When LaLuV2O8 (I-4m2) (-2.4% biaxial strain in the (100) plane) is calculated with PBEsol, the effective mass of electrons is 1.13 mₑ.
When P₂O₂Se (I4/mmm, tetragonal) is calculated with MACE-MPA-0 (machine-learned potential), the lowest zone-centre optic mode frequency (negative when imaginary) is -377.1 cm^-1.
We ran HSE06 on PuPt (Cmcm, orthorhombic) and found that its magnetic moment is 2.67 μB/atom. In the lab, PuPt (Cmcm) shows a saturation moment per atom of 0.1 μB (CrB type, approximate, magnetization).
We ran PBEsol on FeZnPb₂O₆ (R3, rhombohedral) (+3% uniaxial strain along [0001]) and found that its calculated energy gap is 0.00 eV.
When CuMoFe₂Pt₄ (P4/mmm, tetragonal) is calculated with PBEsol+SOC, the magnetic moment is 0.83 μB/atom.
We ran SCAN on AgYTe₂ (I-42d, tetragonal) (remark: doubtful: it includes the strain energy of another functional's geometry) and found that its formation energy per atom is -0.83 eV per atom.
We ran GFN1-xTB (tight binding) on B7N3P3As (Imm2) (+1.6% uniaxial strain along [001]) and found that its energy relative to the unstrained structure is 2.651 meV atom⁻¹ and its applied uniaxial stress (σ > 0 for tension) is 5.684 GPa.
We ran PBEsol on TaMo₇ (Immm, orthorhombic) and found that its volume is 15.6 Å^3/atom.
When chalcopyrite CuInS₂ (I-42d, tetragonal) is calculated with r2SCAN, the 50th-percentile optical transition energy is 4.282 eV.
We ran MS1 on TiSiC₂ (Pmc2₁, orthorhombic) and found that its effective mass of electrons is 0.96 mₑ.
When Ca₂YO₃ (P-3m1, trigonal) is calculated with PBEsol, the incompressibility is 131 GPa.
We ran SCAN0 on Al₄NP₂As (P3m1, trigonal) (on the lattice of Ga4NP2As) and found that its calculated minimum direct band gap is 1.373 eV.
When RuPd₄PtSi₃ (Amm2, orthorhombic) is calculated with N12, the formation energy per atom is -0.73 eV per atom.
We ran r²SCAN+SOC on MoN (P6₃/mmc, hexagonal) (-1.5% biaxial strain in the (11-20) plane) and found that its density of states within about 0.2 eV of the Fermi energy is 0.352 states/eV per atom.
When Ag2PbSiSe2Te2 (C2) is calculated with HSE06, the calculated density is 6.208 g/cm³, the mean nearest-neighbour distance is 2.515 Å, the unit-cell edge length a is 11.10 Å, the length of lattice vector b is 7.427 Å, the lattice constant c is 7.040 Å and the β (conventional cell) is 127.2 deg.
We ran r2SCAN on L12-ordered AgCu₃ and found that its ν_VRH is 0.352, its polycrystalline P-wave velocity is 4.627 km/s, its shear sound speed (polycrystalline) is 2.208 km/s and its Debye temperature (elastic) is 314.0 K.
When MnSe (P6₃/mmc, hexagonal) is calculated with revTPSS, the calculated minimum direct band gap is 0.750 eV. When MnSe (F-43m) is measured, the band gap is 3.4 eV (film).
When Nb₃MoRu₂ (P4/mmm, tetragonal) is calculated with WC (remark: doubtful: the k-mesh, or the interpolation on it, may be too coarse), the density of states within about 0.2 eV of the Fermi energy is 0.788 states/eV per atom.
When Pb2Zn2STe3 (C2/m) is calculated with MACE-MPA-0 (machine-learned potential), the volume is 32.0 Å^3/atom.
When Ti₂CoPd₂Si₄ (P-3m1, trigonal) (on the lattice of Ti2CoNi2Si4) is calculated with r2SCAN, the calculated energy gap is 0.00 eV.
We ran PBEsol on HgCd₆Te₇ (I-4m2, tetragonal) and found that its formation energy per atom is -0.34 eV per atom.
We ran SCAN+rVV10 on ordered Ga₀.₇₅Al₀.₂₅Se₀.₇₅S₀.₂₅ (P3m1, trigonal) and found that its hole conductivity effective mass (directional harmonic mean) is 0.638 mₑ.
When Sn2MoS2Se4 (P3m1) is calculated with vdW-DF2, the density of states within about 0.2 eV of the Fermi energy is 0.483 states/eV per atom.
We ran PBEsol on NbNi₂Al (P4/mmm, tetragonal) and found that its lowest zone-centre optic mode frequency (negative when imaginary) is 165.5 cm^-1.